DFT results

Cu$_{2}$CdSiS$_{2}$Te$_{2}$ (C2, no. 5) was studied in r2SCAN meta-GGA, where its unit-cell edge length a equals 12.28 Å, its lattice parameter b equals 5.809 Å, its lattice parameter c equals 5.794 Å, its crystallographic density D$_{x}$ equals 5.243 g/cm^3, its average nearest-neighbor distance equals 2.346 Å and its β angle of the conventional unit cell equals 115.9 deg.
Within r2SCAN meta-GGA, Fe$_{6}$CoPt$_{2}$Ni (P4mm, no. 99) is found to have a unit-cell edge length a of 2.763 Å, a lattice parameter c of 16.36 Å, a crystallographic density D$_{x}$ of 11.20 g/cm^3, an average nearest-neighbor distance of 2.524 Å and a shortest Ni–X distance (X in the first shell) of 2.451 Å.
U2TlSe6 (Immm) was studied in DFT (PBEsol), where its unit-cell edge length a equals 3.904 Å, its lattice parameter b equals 5.485 Å, its lattice parameter c equals 21.42 Å, its crystallographic density D$_{x}$ equals 8.357 g/cm^3, its average nearest-neighbor distance equals 2.834 Å and its shortest U–X distance (X in the first shell) equals 2.835 Å. Measurements on it find a = 4.039, b = 5.552, c = 21.646 Å (single crystal, 100 K, single-crystal XRD, on the paper's own axes).
Within r2SCAN meta-GGA, Ca$_{6}$Mg$_{2}$CN (P4/mmm, no. 123) (at 2 GPa) is found to have a unit-cell edge length a of 5.015 Å, a lattice parameter c of 9.991 Å, a crystallographic density D$_{x}$ of 2.082 g/cm^3, an average nearest-neighbor distance of 2.691 Å, a shortest Mg–X distance (X in the first shell) of 3.528 Å and a maximum first-shell bond length around magnesium of 3.551 Å.